Calculated properties

compound; space group; case; method; remark; result; experiment
cubic BiFeO3; -; -; DFT-PBEsol; -; formation energy per atom -1.1 eV atom⁻¹; -
CuAlCr4S8; F-43m; under biaxial strain of -0.75% in the (001) plane; DFT-PBEsol; -; largest on-site spin moment 3.031 μB; unstrained CuAlCr4S8 (F-43m): ordered moment = 2.2 μB (for Cr, 2 K, powder neutron diffraction)
ordered Sn0.2Si0.8C; I-4m2; under biaxial strain of +0.75% in the (001) plane; DFT-PBE; without LO-TO splitting; ω_max(Γ) 849 cm⁻¹; -
W; Im-3m; -; DFT-r2SCAN; -; cell volume per atom 16 Å^3/atom; volume = 15.85 Å³/atom (diffraction)